{"formula": "ScSn2SbSe5", "sg": "P3m1", "xc": "rVV10", "effective mass of electrons [mₑ]": 0.47}
{"formula": "CoPtCu(11-20) slab", "sg": "P3m1, no. 156", "case": "4.0 Å film", "xc": "MACE-MPA-0 (machine-learned potential)", "surface formation energy [J/m^2]": 1.86}
{"formula": "RbKBr2", "sg": "P4/mmm", "xc": "PBE", "atomic volume [A^3/atom]": 34.9}
{"formula": "NaNO2(010) slab", "sg": "Imm2, no. 44", "case": "8.1 Å film", "measured": "bulk NaNO2 (Imm2): optical gap = 3.22 eV (77 K, optical absorption onset)", "xc": "LAK", "calculated lowest direct band-gap energy E_dir [eV]": 2.270}
{"formula": "Ti2CN(11-20) slab", "sg": "R-3m, no. 166", "case": "7.6 Å film", "xc": "WC", "calculated band-gap energy [eV]": 0.00}
{"formula": "zinc blende HgTe", "measured": "a = 6.462 Å (zincblende, 298 K), density = 8.07 g/cm³ (zincblende)", "xc": "PBEsol", "lattice parameter a [Å]": 6.518, "mass density [g cm⁻³]": 7.874, "average nearest-neighbor distance [Å]": 2.822, "average distance between Hg and its 4 nearest neighbours [Å]": 2.822}
{"formula": "Ba2ZrTiO6", "sg": "Fm-3m, no. 225", "case": "vanadium at the Zr position, 1 in 4", "measured": "undoped Ba2ZrTiO6 (alloy, Pm-3m): band gap = 3.3 eV (diffuse reflectance)", "xc": "LDA+U", "calculated largest gap near EF [eV]": 1.144, "calculated energy gap between occupied and unoccupied states [eV]": 1.115}
{"formula": "ordered MoS1.5Te0.5", "sg": "P3m1, no. 156", "case": "neutral Cu in an interstitial position, 24-atom cell", "xc": "RPBE+U", "remark": "doubtful", "total magnetic moment per cell [μ_B]": 0.128, "largest atomic spin magnetic moment [μ_B]": 0.039}
{"formula": "FeBiI(100) slab", "sg": "Pmn2_1, no. 31", "case": "9.3 Å film", "xc": "PBEsol", "spin polarization P close to the Fermi level [%]": -31.16, "largest atomic spin magnetic moment [μ_B]": 2.246}
{"formula": "Ag(110) slab", "sg": "Fm-3m, no. 225", "case": "11.7 Å film", "measured": "Ag (Fm-3m): mean surface energy = 1.14 J/m² (crystal-vapour)", "xc": "RPBE+D3", "remark": "doubtful: it includes the strain energy of another functional's geometry", "surface formation energy [J/m^2]": 1.38}
{"formula": "TiGeO4", "sg": "P2_1/c, no. 14", "xc": "MACE-MPA-0+D3(BJ) (machine-learned potential)", "formation enthalpy [eV per atom]": -2.53}
{"formula": "zinc-blende CdSe", "sg": "F-43m", "xc": "bond-order (force field)", "highest zone-center phonon frequency of the computed cell [cm⁻¹]": 227.2}
{"formula": "Cs4Ag2SbBi", "sg": "Amm2", "xc": "PBE", "effective mass of electrons [mₑ]": 0.21}
{"formula": "hcp Pd", "sg": "P63/mmc", "case": "(10-10) surface, 9.4 Å film", "xc": "PBE", "remark": "doubtful: the cells may differ in a second way, such as a distortion that only some of them made, so their differences needn't come from the stated change", "D(E) averaged from about 0.2 eV below to about 0.2 eV above EF [states/eV per atom]": 1.726}
{"formula": "ordered Sb2S0.5Te2.5", "sg": "P1, no. 1", "case": "neutral Sb vacancy defect (site 2 of 4), 30-atom cell", "xc": "PBE+D3(BJ)", "mean radial displacement of the defect's first coordination shell (positive outward) [Å]": -0.091, "maximum atomic displacement in the host lattice [Å]": 0.202}
{"formula": "Sb2SSeTe", "sg": "R3m, no. 160", "case": "Cl at the S position, under -1.5% of biaxial strain in the (0001) plane, 1 in 7", "xc": "LDA", "substitution energy E_sub [eV]": 0.03}
{"formula": "rock salt CaO(001) slab", "case": "19.4 Å film", "xc": "HSE06@PBE", "ionisation energy [eV]": 5.34}
{"formula": "In4Sn3Pb", "sg": "I-42m", "case": "As substituting for Pb, 1 in 4", "xc": "PBEsol", "lattice parameter a [Å]": 8.228, "unit-cell edge length c [Å]": 6.302, "average distance from the dopant site to its 6 nearest neighbors [Å]": 2.902, "relative change in mean atomic volume [%]": -1.673}
{"formula": "AuNiO2", "sg": "P63/mmc", "case": "neutral Li interstitial, 32-atom cell", "xc": "PBEsol", "maximum atomic displacement in the host lattice [Å]": 0.092}
{"formula": "TaW2N3", "sg": "P31c, no. 159", "xc": "r2SCAN", "D(E) averaged from about 0.4 eV below to about 0.4 eV above EF [states/eV per atom]": 0.440}
{"formula": "tetragonal double perovskite Sr2GaSbO6(100) slab", "case": "8.3 Å film", "xc": "r2SCAN", "average nearest-neighbor distance [Å]": 2.016, "film thickness t from the outermost nuclear positions [Å]": 7.773, "shortest interatomic distance [Å]": 1.798}
{"formula": "AgBiPI(11-20) slab", "sg": "R3m, no. 160", "case": "8.1 Å film", "xc": "PBE", "E_vac − E_CBM [eV]": 4.14}
{"formula": "defect chalcopyrite CdGa2Se4", "measured": "band gap = 2.43 eV", "xc": "PBE+D3", "calculated largest gap near EF [eV]": 1.419, "calculated energy gap between occupied and unoccupied states [eV]": 1.419}
{"formula": "α-cristobalite-like CO2(101) slab", "case": "9.9 Å film", "xc": "PBE", "average nearest-neighbor distance [Å]": 1.308, "film thickness t from the outermost nuclear positions [Å]": 9.693, "shortest interatomic distance [Å]": 1.177}
{"formula": "TiVS4", "sg": "P2/m, no. 10", "case": "2D sheet, 2 layers", "xc": "LDA", "D(E) averaged from about 0.2 eV below to about 0.2 eV above EF [states/eV per atom]": 0.597, "largest atomic spin magnetic moment [μ_B]": 0.001, "spin polarization P close to the Fermi level [%]": 5.99}
{"formula": "KMgBi", "case": "film with its surfaces parallel to the (100) planes, about 7 Å thick (on the ordered crystal's own axes)", "xc": "PW91", "calculated lowest direct band-gap energy E_dir [eV]": 0.395}
{"formula": "4H-SnS2", "sg": "P63mc", "case": "P substituting for S (site 2 of 2), 1 in 16", "xc": "PBE+D3(BJ)", "lattice parameter a [Å]": 3.692, "unit-cell edge length c [Å]": 11.27, "average distance from the dopant site to its 3 nearest neighbors [Å]": 2.581, "relative change in mean atomic volume [%]": -1.488}
{"formula": "PtPd3Ni2Si3", "sg": "Amm2, no. 38", "xc": "PBEsol", "remark": "without LO-TO splitting", "top zone-centre optical mode [cm⁻¹]": 405}
{"formula": "PtFeCoNi5", "sg": "Immm, no. 71", "xc": "EAM (force field)", "G_Hill [GPa]": 70.08, "Young's modulus (Voigt–Reuss–Hill average) [GPa]": 187.4, "highest zone-center phonon frequency of the computed cell [cm⁻¹]": 314.4, "formation energy referenced to the Fm-3m phases of PtFeNi6 and PtFeCo6 [meV/atom]": 0.724}
{"formula": "ordered Sn0.125Si0.875", "sg": "R3m, no. 160", "xc": "PBE", "lattice parameter a [Å]": 3.971, "unit-cell edge length c [Å]": 39.01}
{"formula": "AlBSb2", "sg": "R3m, no. 160", "case": "neutral antisite Al on the B sublattice, 28-atom cell", "xc": "PBEsol", "D(E) averaged from about 0.4 eV below to about 0.4 eV above EF [states/eV per atom]": 0.094}
{"formula": "CrAu3", "sg": "Pm-3m, no. 221", "xc": "PBEsol", "Debye temperature from elastic constants [K]": 184.7}